Simulation summary

1. hexagonal WSe2 in P-6m2, P = 8 GPa: HSE06+D3 calculated smallest valence-to-conduction band gap at the same k-point 2.451 eV, reciprocal of the direction-averaged inverse hole effective mass 0.934 m0 [expt.: WSe2 (P63/mmc) at ambient pressure: smallest direct gap = 1.62 eV (300 K, piezoreflectance); WSe2 (single layer, P63/mmc): hole mass = 0.54 m_e (monolayer, film, ARPES)]
2. tetragonal LaCoBi2 in P4/nmm: mBEEF (remark: doubtful: it includes the strain energy of another functional's geometry) ΔE_f -0.56 eV atom⁻¹
3. tetragonal Pt2CoAl2 in I4/mmm: TASK calculated band-gap energy 0.00 eV
4. monoclinic K3Rb3H4Br2 in C2: HISS Debye temperature from elastic constants 180.0 K
5. Cr3SnO8 in P2: PBEsol magnetic moment 0.50 μB per atom
6. WMo3N4 in C2/m, +1% uniaxial strain along [001]: SevenNet-0 (machine-learned potential) strain-induced change in total energy 0.840 meV per atom, uniaxial normal stress (compression negative) 2.821 GPa
7. monoclinic AlInB8P6Sb4 in Pm: M06-SX calculated band-gap energy 0.79 eV
8. trigonal MgCdBe2Te4 in P3m1: PBEsol elastic stiffness c33 107.0 GPa, elastic stiffness c44 10.85 GPa, Poisson's ratio (Hill) 0.332, longitudinal sound speed in the polycrystalline material 3.716 km s⁻¹, S-wave velocity of the polycrystalline material 1.866 km s⁻¹, Debye temperature from elastic constants 206.1 K
9. HfMoN2 in P-6m2: PBEsol D(E) averaged from about 0.2 eV below to about 0.2 eV above E_F 0.374 states/eV per atom
10. rhombohedral Sb: MN12-SX calculated band-gap energy 0.00 eV [expt.: Sb (amorphous): band gap = 0.1 eV]
11. AgCo4Ni3 in P3m1, -1.5% biaxial strain in the (0001) plane: HSE06 calculated band-gap energy 0.00 eV
12. PtPd2Cu9 in I4/mmm, I4/mmm order with 67% unlike pairs: MACE-MPA-0 (machine-learned potential) ΔE_f -0.12 eV atom⁻¹
13. Zr5Al3C in P63/mcm: PBEsol calculated band-gap energy 0.00 eV
14. tetragonal Pd4Ge in P4/nbm: r²SCAN crystallographic density D_x 10.54 g/cm3, average nearest-neighbor distance 2.473 angstrom, lattice parameter a 5.660 angstrom, unit-cell edge length c 4.902 angstrom, average Pd-site bond length (10 nearest neighbors) 2.810 angstrom
15. tetragonal NdGa2Sb in P4/mmm: SevenNet-l3i5 (machine-learned potential) bulk modulus B 54 GPa
16. monoclinic PbN3I in P21/m: HSE06 reflectivity at 589 nm 17.63 %, 589 nm refractive index 2.448, extinction coefficient k at 589 nm 0.000, 193 nm refractive index 1.384, extinction coefficient k at 193 nm 1.616